At the DFT (r2SCAN) level, Li2AlO2F (P-3m1) shows a mean phonon thermal conductivity κ_ph at a temperature of 300 K of 17.16 W/(m K), a lattice contribution to the thermal conductivity normal to the c axis at 300 K of 21.84 W/(m K), a κ_L along the c axis at 300 K of 7.796 W/(m K) and a mean phonon thermal conductivity κ_ph at 300 K, excluding phonon-isotope scattering of 17.58 W/(m K).
At the MACE-MPA-0 (machine-learned potential) level, CaCuP (P63/mmc) shows a lowest optical phonon frequency at Γ (imaginary shown as negative) of 94.76 1/cm.
According to HSE06+D3, Cd2Ga2S5 (P-3m1) (cell parameters taken from Mg2Ga2S5) (remark: without LO-TO splitting) has an ω_max(Γ) of 479 1/cm.
According to DFT (PBEsol), RbNaZnSe2 (I-4m2) has a harmonic mean of the directional hole effective masses of 1.012 m₀, an arithmetic mean of the Voigt and Reuss shear moduli of 12.26 GPa, a modulus of elasticity (Hill average) of 31.46 GPa, an elastic constant C11 of 51.16 GPa and an elastic constant C12 of 17.17 GPa.
According to hybrid DFT (HSE06), Fe2PtPd (P4/mmm) has a formation energy of -0.45 eV atom⁻¹.
Experimentally, PdCoO2 (R-3m) at ambient pressure has a plasma energy of 0.285 eV (single crystal, along c, 295 K, polarized reflectance) and a plasma energy of 4.13 eV (in the basal plane, Drude-Lorentz fit to infrared conductivity). At the r2SCAN+rVV10 level, delafossite PdCoO2 (R-3m) (at 10 GPa) shows an electronic DOS in a window of about ±0.2 eV centered on the Fermi energy of 0.107 states/eV per atom, a Drude plasma energy ħω_p averaged over directions of 4.004 eV, an in-plane Drude plasma frequency of 4.901 eV, a c-axis unscreened plasma energy of 0.234 eV, a ρ × λ (directional average) of 22.50 10⁻¹⁶ Ω m² and a product of resistivity and electron mean free path in the ab plane of 15.02 10⁻¹⁶ Ω m².
At the DFT (r2SCAN) level, YLuV2Se8 (I-4) ((001)-plane biaxial strain: +1.5%) (remark: without LO-TO splitting) shows an ω_max(Γ) of 337 1/cm.
According to MACE-MPA-0 (machine-learned potential), NaSrCaInBr6 (R3) has a cell volume per atom of 36.3 A^3/atom.
As measured, CuInS2 (I-42d) has a band gap of 1.53 eV (chalcopyrite, 300 K). At the N12-SX level, chalcopyrite CuInS2 shows a theoretical minimum direct band gap of 1.368 eV.
At the SevenNet-l3i5 (machine-learned potential) level, Fe3Ge (Pm-3m) ((001)-plane biaxial strain: +1.6%) (remark: without LO-TO splitting) shows an ω_max(Γ) of 201 1/cm.
According to DFT (PBEsol), SrZn2F6 (C2/m) has an orientationally averaged electronic relative permittivity ε_r,∞ of 2.283 and a static refractive index n(0) averaged over directions of 1.511.
At the revPBE0 level, BeHgMgTe3 (Imm2) (remark: without LO-TO splitting) shows an ω_max(Γ) of 435 1/cm.
According to DFT (PBEsol), Ta5NbC3 (P3m1) has a cell volume per atom of 13.6 A^3/atom.
At the hybrid DFT (HSE06) level, Ga6Si5 (R-3c) shows a lowest optical phonon frequency at Γ (imaginary shown as negative) of 52.13 1/cm.
According to DFT (PBEsol), HfTi2Al4 (I4/mmm) has an electronic DOS in a window of about ±0.2 eV centered on the Fermi energy of 0.729 states/eV per atom, an arithmetic mean of the Voigt and Reuss shear moduli of 75.21 GPa, a modulus of elasticity (Hill average) of 186.3 GPa, an elastic constant C11 of 199.3 GPa, an elastic constant C12 of 112.6 GPa and an elastic constant C13 of 62.28 GPa.
According to DFT (PBEsol), CaTiV2O8 (I-4m2) has a lowest optical phonon frequency at Γ (imaginary shown as negative) of 79.38 1/cm, an orientationally averaged electronic relative permittivity ε_r,∞ of 5.870 and a static refractive index n(0) averaged over directions of 2.423.